DFT results

bcc Fe (Im-3m) (+3% biaxial strain in (001), no Poisson relaxation) was studied in GGA-PBE (remark: doubtful), where its spin polarisation near the Fermi level equals 5.49 %, its energy relative to the unstrained cell equals 23.19 meV/atom and its mean in-plane stress, positive in tension equals 8.293 GPa. Within r2SCAN+rVV10, double perovskite Ba2CoWO6 is found to have a spin polarisation near the Fermi level of -100 % and a largest spin moment on one atom of 2.697 μB. Measurements on it find an ordered moment of 2 μB (for Co, at 2 K, by neutron diffraction, on a powder). Within LAK, Pt4GeV (P-6m2) (+1.2% biaxial strain in the (0001) plane) is found to have a spin polarisation near the Fermi level of 45.16 % and a largest spin moment on one atom of 1.626 μB. Within DFT-LDA, Sr2FeOsO6 (I4/mmm) is found to have a spin polarisation near the Fermi level of 18.30 %. L12 Fe3Ge was studied in GGA-PBEsol (remark: doubtful), where its spin polarisation near the Fermi level equals -64.57 %. LaFe3O6 (P3m1) was studied in GGA-PBEsol (remark: not the ground state), where its spin polarisation near the Fermi level equals 5.71 % and its largest spin moment on one atom equals 3.759 μB. A sheet of Cr2S2Se was studied in GGA-PBE (remark: doubtful: the average over energy may be far from the value at the Fermi level itself, and can even change the other way), where its spin polarisation near the Fermi level equals 96.95 %. Within revTPSS, Ni2In-type Mn2Sn (P63/mmc) is found to have a spin polarisation near the Fermi level of -2.91 % and a largest spin moment on one atom of 3.103 μB. Within GGA-PBE, MnWSb2 (P-3m1) (at the lattice parameters of VWSb2) (remark: doubtful) is found to have a spin polarisation near the Fermi level of 9.11 %. Within GGA-PBE, VTaO4 (Cmmm) (uniaxial [001] strain of +2.4%) is found to have a spin polarisation near the Fermi level of 98.12 %, a largest spin moment on one atom of 1.796 μB, an energy relative to the unstrained cell of 6.110 meV/atom and a uniaxial stress, positive in tension of 6.327 GPa. TiTaRuCo (P4mm) (+3% equibiaxial strain in (110)) was studied in GGA-PBE, where its spin polarisation near the Fermi level equals 25.15 % and its mean in-plane stress, positive in tension equals 8.273 GPa. Within r²SCAN, VMn2Al (P42/mmc) (remark: doubtful: the average over energy may be far from the value at the Fermi level itself, and can even change the other way) is found to have a spin polarisation near the Fermi level of -2.62 %. Li4Fe3CoO8 (R-3m) was studied in GGA-PBEsol, where its spin polarisation near the Fermi level equals 0.79 % and its largest spin moment on one atom equals 3.579 μB. Within DFT-LDA, brucite-type H2CoO2 (+1.6% equibiaxial strain in (0001)) is found to have a spin polarisation near the Fermi level of -100 % and a largest spin moment on one atom of 2.528 μB. Within GGA-PBEsol, rocksalt HoBi is found to have a spin polarisation near the Fermi level of -87.09 % and a largest spin moment on one atom of 3.617 μB. Measurements on it find an ordered moment of 10.3 μB (for Ho, give or take 0.6, at a low temperature, by neutron diffraction, on a single crystal). ErNbO4 (I-4m2) (+1% equibiaxial strain in (001)) was studied in GGA-PBEsol, where its spin polarisation near the Fermi level equals -100 %, its largest spin moment on one atom equals 2.854 μB, its energy relative to the unstrained cell equals 2.400 meV/atom and its mean in-plane stress, positive in tension equals 2.627 GPa. HMnO2 (I4/m) was studied in GGA-PBEsol (remark: doubtful), where its spin polarisation near the Fermi level equals 45.58 %. L12-ordered CoPd3 was studied in GGA-PBE, where its spin polarisation near the Fermi level equals -68.79 %, its shear modulus (Hill average) equals 65.27 GPa, its Young's modulus (Hill average) equals 173.7 GPa, its elastic constant C11 equals 222.0 GPa, its elastic constant C12 equals 145.6 GPa and its elastic constant C44 equals 93.45 GPa. Fe3Pt4Ni5 (Amm2) (+4.5% biaxial strain in the (010) plane) was studied in GGA-PBEsol, where its spin polarisation near the Fermi level equals -51.38 %, its largest spin moment on one atom equals 3.073 μB, its energy relative to the unstrained cell equals 56.92 meV/atom and its mean in-plane stress, positive in tension equals 15.80 GPa. Within GGA-PBE, HfVO4 (Pmn21) (remark: doubtful: differences from other cells or methods may come from unequal k-meshes, smearings or other settings) is found to have a spin polarisation near the Fermi level of 97.84 % and a largest spin moment on one atom of 0.764 μB. Within GGA-PBEsol, Sn2HfRuO6 (Fm-3m) is found to have a spin polarisation near the Fermi level of -66.87 %. Within GGA-PBEsol, LaBiRu2O6 (R32) (at 7.5 GPa) is found to have a spin polarisation near the Fermi level of -59.90 % and a largest spin moment on one atom of 0.561 μB. Within GGA-PBE, a sheet of VPBr (in-plane εxx = εyy = +2%) (remark: doubtful) is found to have a spin polarisation near the Fermi level of -12.88 %. Within PBE+U, Pr2MoN2O2 (P-6m2) (at 2.5 GPa) (remark: doubtful) is found to have a spin polarisation near the Fermi level of 80.07 %. Cu2CdSnO4 (P-3m1) (sheared by +3.6% between the [1-100] and [11-20] axes) was studied in GGA-PBEsol, where its spin polarisation near the Fermi level equals -36.89 %, its largest spin moment on one atom equals 0.178 μB, its energy relative to the unstrained cell equals 2.036 meV/atom and its shear stress equals 1.226 GPa. Sr2RuSnO6 (P4/mmm) was studied in GGA-PBE (remark: not the ground state; doubtful), where its spin polarisation near the Fermi level equals -30.57 %. Within LAK, DyFeCo4 (P-6m2) is found to have a spin polarisation near the Fermi level of -80.44 % and a largest spin moment on one atom of 4.287 μB. Within GGA-PBEsol, Ba2PrSbO6 (Fm-3m) (+1.6% equibiaxial strain in (110)) is found to have a spin polarisation near the Fermi level of 100 %, a largest spin moment on one atom of 1.805 μB, an energy relative to the unstrained cell of 5.095 meV/atom and a mean in-plane stress, positive in tension of 3.320 GPa. IrCo6 (Cmcm) was studied in GGA-PBEsol, where its spin polarisation near the Fermi level equals -40.62 % and its largest spin moment on one atom equals 1.735 μB. ZnNi2O4 (Fd-3m) was studied in GGA-PBEsol (remark: doubtful: the average over energy may be far from the value at the Fermi level itself, and can even change the other way), where its spin polarisation near the Fermi level equals 83.52 %. Within DFT-LDA, Mn3Co6Ga2Ge (P-3m1) (remark: doubtful: the average over energy may be far from the value at the Fermi level itself, and can even change the other way) is found to have a spin polarisation near the Fermi level of 56.45 %. Within GGA-PBE, Fe2Co2N (P4/mmm) (2.5 GPa) (remark: doubtful) is found to have a spin polarisation near the Fermi level of -53.08 %.